First-principles data

Cs2Sb [Pnma] | LAK | formation energy -0.5 eV/atom
Rb2In2Te6O16 [P-1, #2] | vdW-DF3-opt2 | formation energy -1.4 eV/atom
Lu5Ge3 [P63/mcm, #193] | PET-OMat (a learned potential that was trained on PBE), at its own relaxed structure and not DFT's | formation energy -0.8 eV/atom; vs experimental value: formation enthalpy -745 kJ/mol, or -0.965 eV per atom (give or take 0.023, at 298 K)
Sn3HgCs2Se8 [P212121, #19] | r2SCAN, corrected for spin-orbit coupling | formation energy -0.7 eV/atom
Rb4GeP4Se12 [Pca21, #29] | r2SCAN meta-GGA | formation energy -0.7 eV/atom
D019 Al3La | HSEsol | formation energy -0.5 eV/atom; vs experimental value: formation enthalpy -176 kJ/mol (powder, direct calorimetry)
TlBiTe2 [R-3m] | rev-vdW-DF2 | formation energy -0.3 eV/atom
Bi2Mg2Ca [P-3m1, #164] | r2SCAN+D4 | formation energy -0.7 eV/atom